Q: What does DFT-PBEsol give for zinc metastannate in C2/m, No. 12?
A: The computed band gap is 1.39 eV.
When ZnSnO3 (R-3) is measured, the band gap is 3.7 eV (powder, optical absorption).

Task: estimate the PBE+D3(BJ) result for a two-dimensional structure of MoNbS2Se2 in Pm, No. 6 (1 monolayer).
Answer: density of states within about 0.2 eV of the Fermi level 0.458 states/eV per atom

Q: What does DFT-PBEsol give for O_i⁰ in Mg3S2Se in I-4m2, No. 119 (30-atom supercell, referenced to the pure elements)?
A: The defect formation energy is -0.82 eV.

Task: estimate the RPBE result for titanium disilicide(010) in Immm, No. 71 (8.5 Å thick film).
Answer: work function 4.24 eV
In the lab, TiSi2 (Fddd) shows a work function of 3.95 eV.

Task: estimate the PET-OMat-S (machine-learned potential) result for silver diphosphide(001) in P21/c, No. 14 (18.1 Å thick film).
Answer: surface energy 0.85 J/m2

Task: estimate the DFT (LDA) result for a two-dimensional structure of Bi2MnS2Te2 in R3m, No. 160 (2-layer).
Answer: net moment 0.71 μB/atom

Task: estimate the DFT-PBEsol result for nickel germanide(11-20) in R-3m, No. 166 (5.6 Å thick film).
Answer: density of states within about 0.2 eV of the Fermi level 0.608 states/eV per atom

Task: estimate the PET-OMat-S+D3(BJ) (machine-learned potential) result for Sb_Ga⁰ in Al3GaSb3Bi in Pmm2, No. 25 (32-atom supercell, referenced to the pure elements).
Answer: defect formation energy 1.57 eV

Q: What does DFT-PBEsol give for the (110) surface of YCu2Er in Fm-3m (4.8 Å film)?
A: The work function is 2.98 eV.

Q: What does PBE+D3(BJ) give for the (0001) surface of B6P in R-3m (7.9 Å film)?
A: The electron affinity is 4.24 eV.

Task: estimate the DFT-PBEsol result for the (111) surface of diamond cubic Si in Fd-3m (12.6 Å film, hydrogen-capped).
Answer: electron affinity 3.67 eV

Task: estimate the DFT-PBEsol result for Be2HgCdS4 in P3m1, No. 156.
Answer: lattice constant a 3.730 Å, lattice constant c 12.75 Å, density 4.964 g/cm³, mean distance to the nearest neighbour 2.230 Å and shortest distance between two atoms 2.047 Å

Q: What does DFT-PBEsol give for anti-CdI2-type silver subfluoride(11-20) (7.4 Å thick film)?
A: The surface energy is 0.80 J/m2.

Q: What does PBE+D3(BJ) give for Ga_Sn in SnZrSe4 in P-3m1, No. 164 (on 1 of 4 sublattice sites) (remark: doubtful: the moment doesn't fit the electron count, so bands are partly filled on this k-mesh)?
A: The net spin moment of the cell is 0.622 μB and the largest spin moment on one atom is 0.045 μB.

Q: What does DFT (LDA) give for cesium monofluorophosphate in Pnma, No. 62 (remark: doubtful: it includes the strain energy of another functional's geometry)?
A: The energy of formation is -2.69 eV/atom.

Task: estimate the DFT-PBE result for C_i⁰ in carbon in Fd-3m, No. 227 (periodic cell with 32 atoms).
Answer: net spin moment of the cell 2 μB and largest spin moment on one atom 0.256 μB